Simulation summary

α-quartz SiO2 (P3221), -2% biaxial strain in the (0001) plane by PET-OMAD-S+D3(BJ) (machine-learned potential) (remark: without LO-TO splitting) => highest Γ-point phonon frequency 1116 cm^-1; vs lab value: unstrained SiO2 (P3221): highest zone-centre phonon 1157 cm⁻¹ (1.5 K, infrared reflectivity fit)
ferroelectric NaNO₂, ε_[001] = -1.6%, uniaxial by MACE-MPA-0+D3(BJ) (machine-learned potential) (remark: without LO-TO splitting) => highest Γ-point phonon frequency 1331 cm^-1; vs lab value: unstrained NaNO2 (ferroelectric, Imm2): highest zone-centre phonon 1320 cm⁻¹ (298 K, nu1 internal mode, A1; only TO frequencies listed)
ordered Ga₀.₇₅In₀.₂₅N (P3m1, #156) by GFN1-xTB (tight binding) (remark: without LO-TO splitting) => highest Γ-point phonon frequency 510 cm^-1
TaNiSi₂ (Pmn2₁, #31) by PET-OMat-S (machine-learned potential) (remark: without LO-TO splitting) => highest Γ-point phonon frequency 408 cm^-1
tetragonal HfO₂, at a pressure of 4 GPa by GGA-PBE (remark: without LO-TO splitting) => highest Γ-point phonon frequency 671 cm^-1; vs lab value: HfO2 (P21/c) at ambient pressure: highest zone-centre phonon 773 cm⁻¹ (Raman scattering)
YInN₂ (P3̄m1, #164) by PET-OMat-S (machine-learned potential) (remark: without LO-TO splitting) => highest Γ-point phonon frequency 562 cm^-1
ordered Ge₀.₂₅Si₀.₇₅ (P4̄m2, #115), (100)-plane biaxial strain: +1.2% by r²SCAN (remark: without LO-TO splitting) => highest Γ-point phonon frequency 488 cm^-1; vs lab value: Ge0.25Si0.75 (diamond-type random alloy, Fd-3m): highest zone-centre phonon 502 cm⁻¹ (film, 300 K, Raman scattering)
CaSeO4 (I41/a) by GGA-PBEsol (remark: without LO-TO splitting) => highest Γ-point phonon frequency 836 cm^-1